{"compound": "Cu3Si", "space_group": "P63/mmc", "method": "MACE-MPA-0 (machine-learned potential)", "atomic volume [Å^3/atom]": 12.1}
{"compound": "PbZn3Te4", "space_group": "R3m", "system": "keeping the HgZn3Te4 lattice", "method": "GGA-PBEsol", "remark": "without LO-TO splitting", "highest optical phonon frequency at Γ [1/cm]": 203}
{"compound": "In2ScAsS3", "space_group": "Cm", "method": "r²SCAN", "atomic volume [Å^3/atom]": 28.7}
{"compound": "GaAlBi2", "space_group": "R3m", "method": "PBEsol+D3", "remark": "doubtful: it includes the strain energy of another functional's geometry", "enthalpy of formation [eV per atom]": 0.08}
{"compound": "La2Rh", "space_group": "R-3m", "system": "-1.6% biaxial strain in the (0001) plane", "method": "MS2", "average DOS within approximately ±0.2 eV of the Fermi level [states/eV per atom]": 1.052, "mean Fermi velocity ⟨vF⟩ [10⁵ m/s]": 3.419}
{"compound": "InSiO3", "space_group": "P-31m", "method": "GGA-PBEsol", "elastic constant C33 [GPa]": 171.2, "elastic constant C44 [GPa]": 40.67, "maximum phonon frequency at Γ (simulation cell) [1/cm]": 849.3, "isotropic Poisson ratio (VRH)": 0.308, "longitudinal sound speed in the polycrystalline material [km s⁻¹]": 6.500, "transverse sound velocity vt of the polycrystalline aggregate [km s⁻¹]": 3.421}
{"compound": "Lu2ScZrP4", "space_group": "P2/m", "method": "r²SCAN", "λep": 0.217, "mean free path of electrons at 300 K [nm]": 14.34}
{"compound": "YAg2In4", "space_group": "P4/mmm", "system": "keeping the ScAg2In4 lattice", "method": "r2SCAN+rVV10", "average DOS within approximately ±0.2 eV of the Fermi level [states/eV per atom]": 0.356}
{"compound": "InGa2BAs4", "space_group": "R3m", "system": "-1.6% (0001) biaxial strain", "method": "LDA", "average DOS within approximately ±0.2 eV of the Fermi level [states/eV per atom]": 0.035}
{"compound": "AgNi2AlO4", "space_group": "I-42m", "system": "+2.4% (110) biaxial strain", "method": "HSE", "calculated bandgap [eV]": 2.06}
{"compound": "BiSbSe2Te", "space_group": "Cm", "method": "LDA", "atomic volume [Å^3/atom]": 28.3}
{"compound": "In2Al2NSb3", "space_group": "P3m1", "method": "PET-OMAD-S (machine-learned potential)", "atomic volume [Å^3/atom]": 26.6}
{"compound": "RhAsSe", "space_group": "P2_13", "method": "SevenNet-l3i5+D3(BJ) (machine-learned potential)", "atomic volume [Å^3/atom]": 17.6}
{"compound": "calcium disulphide", "space_group": "I4/mcm", "method": "r²SCAN", "enthalpy of formation [eV per atom]": -1.59}
{"compound": "antiperovskite Mn3SnN", "method": "HSE", "average DOS within approximately ±0.4 eV of the Fermi level [states/eV per atom]": 0.323, "spin polarization near EF [%]": 38.20, "maximum site-projected spin moment [Bohr magnetons]": 4.217, "experiment": "ordered moment 2.5 μB (powder, for Mn, 250 K, neutron diffraction)"}
{"compound": "BaCaOSe", "space_group": "P6_3mc", "method": "r²SCAN", "frequency of the lowest Γ-point optical mode (negative values denote imaginary frequencies) [1/cm]": 50.12, "one-third of the trace of the high-frequency dielectric tensor": 3.865, "n∞ (orientational average)": 1.966, "double refraction (ne − no)": -0.011}
{"compound": "Sc3Rh2Zn", "space_group": "P4/mmm", "method": "GGA-PBEsol", "remark": "without LO-TO splitting", "highest optical phonon frequency at Γ [1/cm]": 291}
{"compound": "ordered Ga0.25Al0.75As", "space_group": "P3m1", "method": "PET-OMAD-S (machine-learned potential)", "enthalpy of formation [eV per atom]": -0.40}
{"compound": "TaCr2SiC4", "space_group": "P3m1", "system": "at 4.5 GPa", "method": "PET-OMat-S (machine-learned potential)", "frequency of the lowest Γ-point optical mode (negative values denote imaginary frequencies) [1/cm]": 72.76}
{"compound": "A15 V3Pt", "system": "+1.6% (001) biaxial strain", "method": "GGA-PBEsol", "frequency of the lowest Γ-point optical mode (negative values denote imaginary frequencies) [1/cm]": 86.40}
{"compound": "LaAg2Pt3", "space_group": "Cmmm", "method": "HSE", "atomic volume [Å^3/atom]": 19.6}
{"compound": "IrPtAl2", "space_group": "P4/mmm", "method": "GGA-PBEsol", "frequency of the lowest Γ-point optical mode (negative values denote imaginary frequencies) [1/cm]": 66.26}
{"compound": "Ag2HfWO6", "space_group": "R-3", "method": "vdW-DF3-opt2", "direction-averaged hole mass mh (harmonic mean) [m₀]": 1.963}
{"compound": "AlBP2", "space_group": "P-4m2", "system": "keeping the AlBAs2 lattice", "method": "HSE", "average nearest-neighbour interatomic distance [Å]": 2.241, "mean distance between the phosphorus site and the 4 closest atoms [Å]": 2.274}
{"compound": "Sr2GeO4", "space_group": "P21/c", "method": "r2SCAN+D3(BJ)", "frequency of the lowest Γ-point optical mode (negative values denote imaginary frequencies) [1/cm]": 65.88, "one-third of the trace of the high-frequency dielectric tensor": 3.232, "n∞ (orientational average)": 1.798}
{"compound": "VF2Cl2", "space_group": "P2/c", "system": "pressurized to 1.5 GPa", "method": "rVV10", "atomic volume [Å^3/atom]": 17.6}
{"compound": "AuRh3", "space_group": "P-6m2", "method": "r²SCAN", "enthalpy of formation [eV per atom]": 0.16}
{"compound": "YSc5C4", "space_group": "C2/m", "method": "r²SCAN", "enthalpy of formation [eV per atom]": -0.60}
{"compound": "KNaYScTe4", "space_group": "P2/m", "method": "r2SCAN+D3(BJ)", "remark": "without LO-TO splitting", "highest optical phonon frequency at Γ [1/cm]": 221}
{"compound": "HfIn2Ga", "space_group": "I-4m2", "system": "on the lattice of HfIn2Al", "method": "HISS", "remark": "without LO-TO splitting", "highest optical phonon frequency at Γ [1/cm]": 182}
{"compound": "Ru2FePd5", "space_group": "I4/mmm", "method": "PBEsol+SOC", "remark": "not the ground state", "magnetic moment [Bohr magnetons per atom]": 0.46}
{"compound": "Rh2ZnIn", "space_group": "P4/mmm", "system": "-2% biaxial strain in the (110) plane", "method": "HSE", "calculated bandgap [eV]": 0.00}